Simulation summary

We ran PBEsol on monoclinic TiHfGe2Si2 (C2) (ε_biax = +2.4% in the (001) plane, all other strains zero) and found that its mean distance to the nearest neighbour is 2.637 Å, its shortest distance from Si to its first shell of neighbours is 2.628 Å and its longest distance from Si to its first shell of neighbours is 3.367 Å.
We ran PBE on monoclinic Sn3Cu2Au (Cm) ((001) in-plane biaxial strain of +1.5%) and found that its volume is 21 Å³ per atom.
When Ge11C (P3m1) (-0.8% biaxial strain in the (0001) plane) is calculated with r2SCAN, the lattice constant a is 3.877 Å, the lattice constant c is 19.19 Å, the density is 5.391 g/cm³, the mean distance to the nearest neighbour is 2.327 Å, the shortest distance from C to its first shell of neighbours is 1.989 Å and the longest distance from C to its first shell of neighbours is 1.989 Å.
When NiSi (Pmmn) (-0.75% biaxial strain in the (001) plane) is calculated with PBE, the longest distance from Ni to its first shell of neighbours is 2.672 Å and the strain normal to the (001) plane is 0.444 %.
We ran PBE on Fe4Pd (R-3m) and found that its formation energy is 0.1 eV per atom.
We ran PBE on tetragonal SnPbCa2O6 (I4/m) (under 6 GPa pressure) and found that its theoretical band gap is 1.1 eV.
Experimentally, unstrained NbNaO3 (perovskite type) has a density of 4.556 g/cm³ (X-ray cell volume). We ran PBEsol on orthorhombic NbNaO3 (Amm2) (uniaxial strain ε = -2% along [010]) and found that its lattice constant a is 3.923 Å, its lattice constant b is 5.483 Å, its lattice constant c is 5.700 Å, its density is 4.439 g/cm³, its mean distance to the nearest neighbour is 2.014 Å and its shortest distance from Nb to its first shell of neighbours is 1.870 Å.
When monoclinic Ti4CN3 (C2/m) is calculated with GFN1-xTB (tight binding), the bulk modulus is 241 GPa.
We ran Stillinger-Weber (force field) on rhombohedral ZnHgSTe (R3m) and found that its volume is 26 Å³ per atom.
We ran GLLB-SC on a two-dimensional crystal of TiO2 and found that its theoretical smallest direct gap is 5.929 eV.
We ran PBEsol on CdZn2Te3 (P63mc) and found that its elastic constant C33 is 91.52 GPa and its elastic constant C44 is 15.87 GPa.
We ran GFN1-xTB (tight binding) on monoclinic GeSi2N4 (Pm) (uniaxial strain ε = -1.5% along [100]) and found that its volume is 12 Å³ per atom.
When orthorhombic MnNbP (Pnma) (uniaxial strain ε = -1% along [010]) is calculated with PBE, the net magnetic moment is 0.4 μB per atom.
When tetragonal SnCd2Mn2 (P-4) is calculated with PBE, the largest spin moment on one atom is 3.630 μB.
Experimentally, unstrained BN (cubic, F-43m) has a band gap of 6.0 eV (uncertainty 0.5 eV, X-ray emission spectra). We ran GW (G₀W₀@LDA) on BN (F-43m) (+3% uniaxial strain along [111]) and found that its theoretical band gap is 6.2 eV.
When Ta3VO10 (Pm) is calculated with PET-OMat-S (machine-learned potential) (remark: without LO-TO splitting), the highest zone-center phonon frequency is 978 cm⁻¹.
We ran vdW-DF2 on orthorhombic Cu2LiF5 (Cmcm) (uniaxial strain ε = +2.4% along [001]) and found that its density of states within about 0.4 eV of the Fermi level is 0.682 states/eV per atom and its largest spin moment on one atom is 0.001 μB.
Experimentally, In0.5Ga0.5N (alloy, wurtzite, P63mc) has a band gap of 1.75 eV (film, 295 K, optical absorption). When trigonal GaInN2 (P3m1) (uniaxial strain ε = -1% along [0001]) is calculated with revPBE, the theoretical band gap is 0.4 eV.
We ran SevenNet-0 (machine-learned potential) on MgNiO2 (P3m1) and found that its shear modulus (Hill average) is 72.36 GPa, its Young's modulus (Hill average) is 187.8 GPa, its elastic constant C11 is 258.6 GPa, its elastic constant C12 is 110.1 GPa, its elastic constant C13 is 101.9 GPa and its elastic constant C33 is 250.0 GPa.
When orthorhombic Pt2GeSi (Pmc21) ((001) in-plane biaxial strain of -1.5%) is calculated with r2SCAN, the lattice constant a is 3.606 Å, the lattice constant b is 5.961 Å, the lattice constant c is 5.798 Å, the density is 13.08 g/cm³, the mean distance to the nearest neighbour is 2.430 Å and the shortest distance from Pt to its first shell of neighbours is 2.399 Å.
We ran PBEsol on monoclinic Cd4SSe2Te (Pm) and found that its bulk modulus is 50 GPa.
When trigonal ZnHgSe2 (P3m1) is calculated with HSE06, the theoretical smallest direct gap is 0.682 eV.
When trigonal InSc2N3 (P-3m1) is calculated with MACE-MPA-0 (machine-learned potential), the shear modulus (Hill average) is 107.9 GPa, the Young's modulus (Hill average) is 268.6 GPa, the elastic constant C11 is 375.4 GPa, the elastic constant C12 is 116.8 GPa, the elastic constant C13 is 83.03 GPa and the elastic constant C33 is 282.7 GPa.
When rhombohedral GaPb (R-3m) is calculated with PBE, the density of states within about 0.2 eV of the Fermi level is 0.462 states/eV per atom and the mean Fermi velocity is 12.07 10⁵ m/s.
When tetragonal Cu2Co (I4/mmm) is calculated with PBEsol (remark: without LO-TO splitting), the highest zone-center phonon frequency is 254 cm⁻¹.
When trigonal Hg4Se3Te (P3m1) is calculated with SevenNet-0+D3(BJ) (machine-learned potential), the formation energy is -0.2 eV per atom.
We ran GFN1-xTB (tight binding) on cubic AlB3P4 (P-43m) (uniaxial strain ε = +4.5% along [111]) and found that its theoretical smallest direct gap is 0.261 eV.
We ran GW (G₀W₀@PBEsol) on tetragonal RbCsFCl (P4/mmm) and found that its theoretical smallest direct gap is 7.484 eV.
When tetragonal CuRuTaTi (P4mm) is calculated with PET-OMat-S (machine-learned potential), the shear modulus (Hill average) is 70.59 GPa, the Young's modulus (Hill average) is 188.3 GPa, the elastic constant C11 is 288.6 GPa, the elastic constant C12 is 135.3 GPa, the elastic constant C13 is 154.0 GPa and the elastic constant C33 is 238.1 GPa.
We ran LDA on trigonal NbTaC (P3m1) and found that its density of states at the Fermi level is 0.288 states/eV per atom.
When tetragonal GaCuO2 (P4mm) is calculated with LDA, the density of states within about 0.2 eV of the Fermi level is 0.343 states/eV per atom and the mean Fermi velocity is 5.353 10⁵ m/s.
We ran r2SCAN on monoclinic Ge3N2P2 (Pm) (remark: doubtful: it includes the strain energy of another functional's geometry) and found that its formation energy is 0.2 eV per atom.